| formula | symmetry | functional | remark | volume [Å³ per atom] | experiment |
|---|---|---|---|---|---|
| CsSCN | Pnma, No. 62 | B3LYP | it relaxed far from the starting structure | 34 | volume = 26.31 Å³/atom (diffraction) |
| γ'-MoC | - | PBE0 | - | 10 | - |
| phenacite-type Li2WO4 | - | r2SCAN+D3 | - | 13 | volume = 13.61 Å³/atom (diffraction) |
| B20 RuGe | - | r2SCAN+rVV10 | - | 14 | - |
| Tl4PbTe3 | I4/mcm, No. 140 | vdW-DF3-opt2 | - | 32 | volume = 31.96 Å³/atom (diffraction) |
| cubic Hf3N4 | - | r2SCANh | - | 11 | volume = 10.75 Å³/atom (diffraction) |
| LaCuOTe | P4/nmm | r2SCAN+D3 | - | 20 | - |
| YBCO (Ba2YCu3O7) | - | r2SCAN+U | - | 13 | volume = 13.24 Å³/atom (diffraction) |